{"compound": "C₂TiV₂", "space_group": "No. 71", "system": "N_C, 12.5% N", "method": "r²SCAN", "mean density of states in a window of roughly ±0.4 eV centred on EF [states/eV per atom]": 0.412}
{"compound": "Cu₃La₂Si", "space_group": "No. 194", "system": "(101̄0) facet, 4.8 Å film", "method": "PET-MAD-S 1.6 (machine-learned potential)", "surface energy per unit area [J/m²]": 1.03}
{"compound": "FeScZr₂", "space_group": "No. 62", "system": "(001) facet, 8.5 Å film", "method": "HSE03", "remark": "doubtful: it includes the strain energy of another functional's geometry", "surface energy per unit area [J/m²]": 1.65}
{"compound": "O₆SbTeTl", "space_group": "No. 149", "system": "(112̄0) facet, 7.9 Å film", "method": "r2SCAN+SOC", "remark": "doubtful: it includes the strain energy of another functional's geometry", "surface energy per unit area [J/m²]": 0.88}
{"compound": "AgAuCs₂F₆", "space_group": "No. 139", "method": "r2SCAN+D3(BJ)", "conduction-band effective mass [mₑ]": 1.38}
{"compound": "CN₃Y₈", "space_group": "No. 166", "system": "neutral Yᵢ, 48-atom cell, from the pure elements", "method": "MS2", "remark": "doubtful: it includes the strain energy of another functional's geometry", "formation energy E_f [eV]": 4.27}
{"compound": "Mg₂PtSiSr", "space_group": "No. 107", "system": "(100) facet, 4.4 Å film", "method": "HSE", "remark": "doubtful: it includes the strain energy of another functional's geometry", "surface energy per unit area [J/m²]": 0.94}
{"compound": "C₂NbSc", "space_group": "No. 194", "system": "La_Sc, 1 in 8", "method": "r²SCAN", "lattice parameter along the a axis [angstrom]": 3.394, "c [angstrom]": 9.955, "average nearest-neighbor distance at the 6-coordinate dopant site [angstrom]": 2.624, "relative change in volume per atom [%]": 5.418}
{"compound": "SbTe₅", "space_group": "No. 10", "system": "Sn_Sb, 1 in 4", "method": "r2SCAN+SOC", "remark": "doubtful: it includes the strain energy of another functional's geometry", "ΔE_sub [eV]": -0.30}
{"compound": "CoPt₃", "space_group": "No. 47", "system": "Zn_Pt (next to 4 Co and 8 Pt), 16.7% Zn", "method": "optB88-vdW", "mean density of states in a window of roughly ±0.4 eV centred on EF [states/eV per atom]": 1.097, "spin polarisation of the electronic states near the Fermi level [%]": -40.90, "total magnetization of the cell [μB]": 4.775, "highest spin magnetic moment among all atomic sites [μB]": 1.817}
{"compound": "MgZn2-type Re₂Sc", "method": "DFT-LDA", "mean density of states in a window of roughly ±0.4 eV centred on EF [states/eV per atom]": 0.725}
{"compound": "CuIn₈Ir₃", "space_group": "No. 221", "method": "GGA-PBEsol", "bulk modulus [GPa]": 106}
{"compound": "ordered Ta₀.₆Nb₀.₄W", "space_group": "No. 10", "method": "HSE", "remark": "doubtful", "mean density of states in a window of roughly ±0.2 eV centred on EF [states/eV per atom]": 0.614}
{"compound": "CdSTe₃Zn₃", "space_group": "No. 25", "system": "neutral V_Cd, 32-atom cell, from the pure elements", "method": "r2SCAN+SOC", "remark": "doubtful: it includes the strain energy of another functional's geometry", "formation energy E_f [eV]": 2.28}
{"compound": "ordered Ga₀.₆Al₀.₄P", "space_group": "No. 44", "system": "(100) facet, 5.8 Å film", "method": "HSE", "ionization potential (IP) [eV]": 5.99}
{"compound": "V3WRu2", "system": "(010) film, about 13 Å thick ({110} on the underlying cubic axes), with Mn for the outermost Ru", "method": "HSE", "mean density of states in a window of roughly ±0.2 eV centred on EF [states/eV per atom]": 0.534}
{"compound": "CdO₃Sr₂", "space_group": "No. 44", "system": "Zn_Cd, 1 in 5", "method": "optB88-vdW", "remark": "doubtful: it includes the strain energy of another functional's geometry", "ΔE_sub [eV]": -0.03}
{"compound": "NbSi₂Ta₂", "space_group": "No. 127", "system": "(100) facet, 6.7 Å film", "method": "GGA-PBEsol", "surface energy per unit area [J/m²]": 2.77}
{"compound": "ordered Sn₀.₁₂₅Ge₀.₆₂₅Si₀.₂₅", "space_group": "No. 25", "system": "Sb_Sn, 1 in 4", "method": "PET-OMat-S (machine-learned potential)", "ΔE_sub [eV]": 0.29}
{"compound": "Bi2InSbTe6", "system": "(010) film, about 10 Å thick (on the ordered crystal's own axes)", "method": "r²SCAN", "mean density of states in a window of roughly ±0.2 eV centred on EF [states/eV per atom]": 0.503}
{"compound": "CNb₂Sb", "space_group": "No. 166", "method": "HSE", "remark": "doubtful: it includes the strain energy of another functional's geometry", "ΔHf [eV per atom]": -0.50}
{"compound": "Pd3Ni2", "space_group": "C2/c", "system": "(110) surface, 8.2 Å film", "method": "vdW-DF-C09", "net magnetic moment μ [Bohr magnetons per atom]": 0.52}
{"compound": "IrP2", "space_group": "P21/c", "experimental value": "density = 9.25 g/cm³ (arsenopyrite, 298 K), a = 5.74, b = 5.79, c = 5.85 Å (powder, on the paper's own axes)", "method": "HSE", "D_calc [g/cm³]": 9.368, "average distance from each atom to its closest neighbor [angstrom]": 2.243, "lattice parameter along the a axis [angstrom]": 5.732, "cell parameter along the b axis [angstrom]": 5.784, "c [angstrom]": 5.840, "angle between the a and c axes of the conventional cell [deg]": 111.5}
{"compound": "ordered Mg₀.₇₅Zn₀.₂₅Au", "space_group": "No. 123", "system": "(110) facet, 6.9 Å film", "method": "GGA-PBEsol", "vacuum work function [eV]": 4.26}
{"compound": "BeHgZnTe3", "space_group": "Imm2", "system": "(010) surface, 8.5 Å film", "method": "TPSS", "ionization potential (IP) [eV]": 4.96}
{"compound": "Ag₃Au₂", "space_group": "No. 139", "system": "Ni_Ag (next to 4 Ag and 8 Au), 1 in 15", "method": "GGA-PBEsol", "ΔE_sub [eV]": 0.60}
{"compound": "Fe₂Pt", "system": "(001) slab, about 11 Å thick, with Ni for the outermost Fe", "method": "PBEsol+DMFT", "maximum dynamically screened moment of a d shell in the paramagnetic state [μB]": 2.432, "maximum instantaneous local moment of a d shell [μB]": 2.720}
{"compound": "Ni₂PbSn₃Zn", "space_group": "No. 8", "method": "r²SCAN", "mean density of states in a window of roughly ±0.4 eV centred on EF [states/eV per atom]": 0.382, "excess enthalpy over a mechanical mixture of R3̄m Ni₂ZnSn₄ and R3̄m Ni₂ZnPb₄ [meV/atom]": 10.97}
{"compound": "Sc₄Zr₅", "space_group": "No. 139", "method": "PET-OMAD-S (machine-learned potential)", "bulk modulus [GPa]": 65}
{"compound": "Co2PtNi3", "space_group": "R-3m", "system": "(0001) surface, 18.5 Å film", "method": "r²SCAN", "surface energy per unit area [J/m²]": 1.63}
{"compound": "Mg₃SSe₃Sn", "space_group": "No. 8", "method": "mBJ", "strong optical absorption onset E_onset at 10 μm⁻¹ [eV]": 2.554, "reflectivity at 589 nm [%]": 27.93, "RI at 589 nm": 3.241, "optical constant k at λ = 589 nm": 0.000, "RI at 193 nm": 1.841, "optical constant k at λ = 193 nm": 1.740}
{"compound": "Ca₂CuO₃", "space_group": "No. 71", "system": "Y_Ca, 25% Y", "method": "r2SCAN+SOC", "mean density of states in a window of roughly ±0.4 eV centred on EF [states/eV per atom]": 0.231}